With HSE06, we obtain for Hf1 O12 Si4 Sn1 (space group C2/c, monoclinic) a calculated band-gap energy of 5.26 eV.
Calculations on Al5 Cu5 Th2 (space group Pmmm, orthorhombic) with r²SCAN yield a calculated band-gap energy of 0.00 eV.
With r²SCAN, we obtain for Mg1 Se3 Zn2 (space group Imm2, orthorhombic) a calculated band-gap energy of 2.29 eV.
With TASK, we obtain for orthorhombic calcium stannate a calculated band-gap energy of 4.04 eV. In experiments on CaSnO3 (Pnma), the band gap is 4.6 eV (powder, diffuse reflectance).
With HSE06 with spin-orbit coupling, we obtain for Mg3HgTe4 (space group P-43m) a calculated band-gap energy of 1.70 eV.
With HSE06, we obtain for YAB (YAB) (space group R32, rhombohedral) a calculated band-gap energy of 7.37 eV. Measurements on it find an optical gap of 7.29 eV (vacuum-ultraviolet transmission cutoff).
Calculations on In2 Mg2 S1 Se4 (space group P-3m1, trigonal) with vdW-DF3-opt2 yield a calculated band-gap energy of 0.62 eV.
With HSE06, we obtain for Ca2 Cd3 S1 Se4 (space group I-4m2, tetragonal) a calculated band-gap energy of 2.15 eV.
With r²SCANh, we obtain for Ba1 Ga2 Se6 Si1 (space group P1, triclinic) a calculated band-gap energy of 3.25 eV. Measurements on Ba1 Ga2 Se6 Si1 (alloy, R3) find a band gap of 2.88 eV.
Calculations on Ag2 Hg1 Si1 Te4 (space group I-42m, tetragonal) with HSE06 yield a calculated band-gap energy of 0.68 eV.
With HSE06, we obtain for Cd3 Mg2 Se5 (space group I-4m2, tetragonal) a calculated band-gap energy of 2.25 eV.
With r²SCAN+rVV10, we obtain for La3HfO (space group Pm-3m) a calculated band-gap energy of 0.00 eV.
With HSE06, we obtain for β-bismuth oxide a calculated band-gap energy of 2.54 eV. As measured, it has an optical gap of 2.27 eV (from a Tauc plot for an indirect gap, at an unstated temperature, by diffuse reflectance, on a powder).
Calculations on Al3 Sr2 Zn1 (space group Cm, monoclinic) with r²SCAN yield a calculated band-gap energy of 0.00 eV.
With r²SCAN, we obtain for LiYCu2Ge2 (space group P-3m1) a calculated band-gap energy of 0.00 eV.
With HSE06, we obtain for BiScS3 (space group R3c) a calculated band-gap energy of 2.42 eV.
With HSE06, we obtain for Ba1 Mg1 O3 Sr1 (space group C2/c, monoclinic) a calculated band-gap energy of 5.06 eV.
With HSE06, we obtain for Cr1 La2 O6 (space group C2/c, monoclinic) a calculated band-gap energy of 3.29 eV. Experiment gives it a band gap of 2.39 eV (powder, diffuse reflectance absorption edge).
Calculations on Ag2CdSnSeS3 (space group Cm) with HSE06+D3 yield a calculated band-gap energy of 1.20 eV.
With HSE06, we obtain for Ag3 Au1 Te2 (space group I4132, cubic) a calculated band-gap energy of 0.61 eV. When Ag3 Au1 Te2 (I4132) is measured, the band gap is 0.58 eV (cubic petzite, powder, 300 K, UV-Vis-NIR diffuse reflectance).
Calculations on cristobalite-type boron arsenate with HSE06 yield a calculated band-gap energy of 6.83 eV.
With HSE06, we obtain for La1 S6 Sb3 (space group P21/m, monoclinic) a calculated band-gap energy of 1.56 eV.
With HSE06, we obtain for praseodymium titanate (space group Fd-3m, cubic) (remark: 4f levels left out) a calculated band-gap energy of 4.45 eV.
With DD-RSH-CAM with spin-orbit coupling, we obtain for Ag3 As1 Se4 (space group Pmn21, orthorhombic) a calculated band-gap energy of 1.09 eV.
With HSE06, we obtain for Al1 Cu1 Te4 Zn2 (space group I-42m, tetragonal) a calculated band-gap energy of 2.26 eV.
Calculations on NaAg3O2 (space group Ibam) with r²SCAN yield a calculated band-gap energy of 0.94 eV.
With HSE06, we obtain for Hg4 S3 Se1 (space group P3221, trigonal) a calculated band-gap energy of 2.00 eV.
Calculations on Cd3 Si5 Sr4 (space group P63/mmc, hexagonal) with r²SCAN yield a calculated band-gap energy of 0.00 eV.
Calculations on holmium oxysulfate (space group C2/c, monoclinic) with HSE06 (remark: 4f levels left out) yield a calculated band-gap energy of 7.14 eV.
With HSE06, we obtain for 2H-LiNbSe2 (space group P63/mmc, hexagonal) a calculated band-gap energy of 1.01 eV.
Calculations on rock-salt magnesium sulfide with DD-r²SCANH yield a calculated band-gap energy of 4.70 eV.
With r²SCAN, we obtain for Mo1 O6 V3 (space group R3, rhombohedral) a calculated band-gap energy of 0.08 eV.